crystal  space group  lab value  functional  remark  result
V5O4H(OH)  #8  -  r²SCAN+U+rVV10  -  E_form -1.74 eV/atom
Mn5Sb2O12  #148  -  r²SCAN  -  density ρ 5.65 g/cm³; formation energy with respect to competing phases 33 meV per atom; cohesive energy of the solid 4.78 eV/atom
W3BC  #63  -  r²SCAN  -  density ρ 16.39 g/cm³; formation energy with respect to competing phases 83 meV per atom; cohesive energy of the solid 7.69 eV/atom; total DOS at the Fermi energy 0.37 per eV per atom
NaCo3CrS5  #8  -  r²SCAN  -  magnetic moment 0.00 μ_B/atom
BaNiIn2  #63  -  r²SCAN  -  elastic shear modulus 25 GPa; Young modulus 63 GPa
Mn3RhC  P-4m2  -  GGA-PBE  -  magnetic moment 0.00 μ_B/atom
Ho3Au4Sb4  #215  -  r²SCAN  -  density ρ 10.37 g/cm³; formation energy with respect to competing phases 37 meV per atom; total DOS at the Fermi energy 0.24 per eV per atom
CaFe2O4  Pnma  -  r²SCAN  -  mean atomic volume 10.6 Å3/atom
Li3Zn  #225  -  GGA-PBE  -  mean atomic volume 16.4 Å3/atom
Ni3SnP6  #10  -  r²SCAN  -  mean atomic volume 15.0 Å3/atom
Na2ZrO3  C2/m  -  r²SCAN  -  mean atomic volume 12.4 Å3/atom
Cu2SiTe3  #20  -  r²SCAN  -  theoretical minimum direct band gap 0.51 eV
NdCo2Ge2  #139  -  GGA-PBE  -  density ρ 8.12 g/cm³; formation energy with respect to competing phases -58 meV per atom; total DOS at the Fermi energy 0.69 per eV per atom
TaCoB  #62  -  r²SCAN  -  bulk modulus K 291 GPa
NdCrGe3  #194  -  GGA-PBE  4f moments left out  magnetic moment 0.28 μ_B/atom
MnHf3N4  #221  -  r²SCAN  -  maximum local moment m_max 3.96 μ_B; net magnetization 0.00 T; unsigned degree of spin polarisation at EF 0.0 %; energy change from FM to the most stable non-FM ordering -14 meV per magnetic atom
TiTaVB6  #160  -  GGA-PBE  -  bulk modulus K 280 GPa
KNaSe  #62  volume = 28.00 Å³/atom (diffraction)  r²SCAN  -  mean atomic volume 27.9 Å3/atom
Rb2NiPdCl6  #225  -  r²SCAN+rVV10  -  density ρ 3.93 g/cm³; formation energy with respect to competing phases 36 meV per atom; cohesive energy of the solid 3.38 eV/atom
tetragonal ZrAl3  -  formation enthalpy = -206 kJ/mol (at 298 K, by solution calorimetry)  r²SCAN  -  E_form -0.53 eV/atom
NiH2F4  #43  -  HSE  -  mean atomic volume 10.2 Å3/atom
KGd4O2N3  #166  -  HSE  -  maximum local moment m_max 6.94 μ_B; net magnetization 2.05 T; energy change from FM to the most stable non-FM ordering 0.0 meV per magnetic atom
cubic K3Sb  -  density = 2.59 g/cm³ (cubic, X-ray density)  r²SCAN+rVV10  -  density ρ 2.70 g/cm³; cohesive energy of the solid 1.94 eV/atom
ordered Mg0.5Zn0.5Be2N2  #164  -  HSEsol  -  magnetic moment 0.00 μ_B/atom
Cs2CuHgF6  #139  -  r²SCAN  the magnetic order is undecided  maximum local moment m_max 0.74 μ_B; net magnetization 0.07 T; energy change from FM to the most stable non-FM ordering 0.0 meV per magnetic atom
Gd2LuPt2  #127  -  r²SCAN  -  maximum local moment m_max 7.13 μ_B; net magnetization 0.00 T; unsigned degree of spin polarisation at EF 0.0 %; energy change from FM to the most stable non-FM ordering -27 meV per magnetic atom
NaCrW2O8  #13  -  r²SCAN+U  -  maximum local moment m_max 2.41 μ_B; net magnetization 0.00 T; energy change from FM to the most stable non-FM ordering -5 meV per magnetic atom
Mg4Mn5V6O24  #82  -  r²SCAN+U  -  density ρ 3.82 g/cm³; formation energy with respect to competing phases 6 meV per atom
CsAg2Br3  Cmcm  -  r²SCAN+rVV10  -  elastic shear modulus 5 GPa; Young modulus 14 GPa
MgAlPSe  #31  -  HSE  -  theoretical minimum direct band gap 3.19 eV
Na3CO2I3  #63  -  GGA-PBE  -  mean atomic volume 37.1 Å3/atom
RbCdCl3  #62  -  GGA-PBE  -  magnetic moment 0.00 μ_B/atom